Computed values

compound  space group  system  theory  remark  result  measured
NpB12  Fm-3m  -  v2-sregTM  -  net magnetic moment 0.27 μB/atom  -
AsO  P-1  -  optB88-vdW  -  density of states within about 0.4 eV of the Fermi level 0.132 states/eV per atom  -
Al7P4SbAs2  P1  -  r2SCAN  -  calculated band gap 1.69 eV  -
Au3O2  R-3m  -  MACE-MPA-0 (machine-learned potential)  -  volume 17.4 Å³/atom  -
Ag2SiAs2  I-42d  -  PBEsol  without LO-TO splitting  highest zone-center phonon frequency 412 cm-1  -
In5AlSb6  P-4m2  neutral Sb vacancy (site 3 of 3), 24-atom cell, from the pure elements  HSE06  doubtful: it includes the strain energy of another functional's geometry  formation energy 2.90 eV  -
TiCo3  -  (0001) film, about 8 Å thick, with Pt for the outermost Ti  WC  -  net magnetic moment 0.93 μB/atom  -
Ga7AlP6As2  Cmm2  substitutional silicon on the arsenic site, site fraction 1/4  AK13  doubtful  net spin moment of the cell 0.333 μB; largest spin moment on one atom 0.070 μB  -
Zr2Al3 (110)  P4/m  9.4 Å slab  PBEsol  -  density of states within about 0.2 eV of the Fermi level 0.792 states/eV per atom  -
UB12  Fm-3m  -  HISS  -  calculated band gap 0.00 eV  band gap = 0 eV (a metal, no gap)
Rb2AgCl7 (100)  C2/m  10.0 Å slab  HSE06  -  surface energy 0.13 J/m2  -
RuB2  Pmmn  V substituting for Ru, 1 in 8  r2SCAN  -  density of states within about 0.4 eV of the Fermi level 0.190 states/eV per atom  -
Pb2SnBr6  R-3m  Ga substituting for Sn, 1 in 4  DD-r²SCANH  -  calculated gap between filled and empty levels 1.495 eV; net spin moment of the cell 1 μB; largest spin moment on one atom 0.408 μB  -
CoNi (0001)  R-3m  8.0 Å slab  vdW-DF-C09  -  work function 5.02 eV  -
Ga3AlP2Sb2  C2  substitutional selenium on the phosphorus site, site fraction 1/8  r²SCAN-L  doubtful: it includes the strain energy of another functional's geometry  substitution energy 0.65 eV  -
WMoS2Se2  P2/m  freestanding sheet, layer count 1  rVV10  -  calculated band gap 1.54 eV  WMoS2Se2 (alloy, P63/mmc): optical gap = 1.74 eV (nanostructure, UV-Vis absorbance)
Ag2Nb2SeS5  Cm  -  HSE06  doubtful: it includes the strain energy of another functional's geometry  energy of mixing from AgNbSe3 and AgNbS3 in the Cmcm structure 2.860 meV/atom  -
Pd8TeS  P-4  -  rev-vdW-DF2  -  density of states within about 0.4 eV of the Fermi level 0.555 states/eV per atom; energy of mixing from Pd4S and Pd4Te in the P-421c structure 2.584 meV/atom  -
Y4AlCl5 (010)  C2/m  5.6 Å slab  HSE06  -  work function 3.03 eV  -
RuAgSn4  Fmmm  neutral Ag-on-Sn antisite (site 1 of 2), 24-atom cell, from the pure elements  r2SCAN  -  formation energy 0.78 eV  -
Sc2Co3Ga  R-3m  neutral oxygen at an interstitial site, 24-atom simulation cell, with respect to the elemental phases  HSE06  doubtful: it includes the strain energy of another functional's geometry  formation energy -10.56 eV  -
hexagonal ZrO  P-62m  Mg substituting for Zr (6-fold site), 1 in 18  HSE06  -  density of states within about 0.4 eV of the Fermi level 0.148 states/eV per atom  -
Sc4RhPd2Ga  R-3m  substitutional copper on the palladium site, site fraction 1/8  r²SCAN+SOC  -  density of states within about 0.4 eV of the Fermi level 0.555 states/eV per atom  -
Nb2MoWO10  P-4m2  -  CHGNet 0.3.0 (machine-learned potential)  -  volume 15.0 Å³/atom  -